First-principles data

Compound, Space group, System, Theory, Remark, Result, measured
Br₆MgTi, R3̄, -, evGW0@r2SCAN, -, calculated energy band gap 3.13 eV, -
Ge₂PtZr, P4/nmm, -, TM, -, electronic density of states near the Fermi level (within about 0.2 eV) 0.465 states/eV per atom, -
SrNi2Ga2, P4/nmm, -, r2SCAN, -, calculated density 6.495 g/cc; mean nearest-neighbour (NN) spacing 2.585 Å; a-axis lattice constant 4.244 Å; unit-cell edge length c 9.779 Å; smallest separation between any nickel atom and another atom 2.406 Å, -
Nb3C2N, Immm, -, r2SCAN, -, calculated density 7.893 g/cc; mean nearest-neighbour (NN) spacing 2.201 Å; a-axis lattice constant 3.156 Å; cell length b 4.436 Å; unit-cell edge length c 9.518 Å; Nb-site bond length averaged over the 6 nearest neighbours 2.232 Å, -
NaO₈S₂Sc, C2/m, -, HSE06+BSE, -, EB of the lowest-lying direct exciton 1.581 eV; lowest dipole-allowed exciton energy 4.717 eV; onset energy of strong light absorption (abs. coeff. 10/μm) 4.803 eV; reflectivity R(λ = 589 nm) 6.804 %; refractive index at 589 nm 1.706, "NaO8S2Sc (β): refractive index = 1.565 (single crystal, at 589 nm, least principal value)"
Al₆AsN₂P₃, P3m1, (0001) plane strained biaxially by -1%, PBEsol, -, strain energy per atom 2.162 meV per atom; mean biaxial stress (tension positive) -1.901 GPa, -
AgCa₂S₄Sb, Imma, "Imma ordering, 62% unlike pairs", WC, -, calculated energy band gap 0.00 eV, -
AgAu₄Sb, C2/m, -, r2SCAN, -, calculated density 14.93 g/cc; mean nearest-neighbour (NN) spacing 2.902 Å; a-axis lattice constant 4.939 Å; cell length b 9.736 Å; unit-cell edge length c 4.881 Å; β angle of the conventional unit cell 105.4 degrees, -
Cd₃Hg₂S₈Zn₃, P3m1, -, r2SCAN, -, orientationally averaged effective hole mass (harmonic average) 0.402 m_0, -
BaCaMn4As4, Pm, +2% biaxial strain in the (001) plane, BEEF-vdW, -, electronic density of states near the Fermi level (within about 0.2 eV) 0.696 states/eV per atom; spin polarisation in the vicinity of the Fermi level 3.20 %; maximum local spin moment 3.210 Bohr magnetons, -
Al₅GaN₅Sb, P3m1, "(0001) plane strained biaxially by +2.25%, remaining dimensions unchanged", HSE06, -, calculated energy band gap 0.00 eV, -
C8H18N2Se4, C2/m, on the lattice of C8H18N2S4, LDA, -, CBM effective mass 1.37 m_0, -
F₂InMoO, P4/mmm, -, r2SCAN, -, formation enthalpy -1.69 eV atom⁻¹, -
Br₆C₆, P2₁/c, -, r2SCAN+D4+SOC, -, calculated energy band gap 2.73 eV, -
GeMgO₃, R3, (0001) plane strained biaxially by -3.6%, HSE06, -, calculated energy band gap 4.99 eV, "unstrained GeMgO3 (Pbca): optical gap = 5.68 eV (polycrystal, 295 K, diffuse reflectance)"
CoGa₂SSe₃, P1, -, PBEsol+SOC, not the ground state, maximum local spin moment 2.222 Bohr magnetons; largest orbital moment magnitude on any atom 0.168 Bohr magnetons, -